First-principles data

formula  space group  method  V/N [Å3/atom]  experiment
K2AgSb  Cmcm  HSE06  35.0  K2AgSb (C2221): volume = 33.97 Å³/atom (diffraction)
Ba2As  I4/mmm  r²SCAN+rVV10  37.1  volume = 38.07 Å³/atom (diffraction)
K2CoPdF6  I4/m  HSE06  14.6  -
α-YSF  P4/nmm  r2SCAN  16.2  YSF (P63/mmc): volume = 19.75 Å³/atom (diffraction)
Li2PbF6  P-31m  r2SCAN  11.2  -
ScZn3  P6_3/mmc  r2SCAN  16.1  -
Y12Ni4Cu3  Immm  r2SCAN  23.9  -
Sr2CuCrO3S  P4/nmm  r2SCAN  14.6  -
Rb2OsO4  P-62m  r2SCAN  17.7  -
RuIrCu2Zn4  Amm2  r2SCAN  12.9  -
double perovskite Ba2MnWO6  -  PBE+U  14.3  -
VO2  Pbcn  r2SCAN  9.7  VO2 (P21/c): volume = 9.84 Å³/atom (diffraction)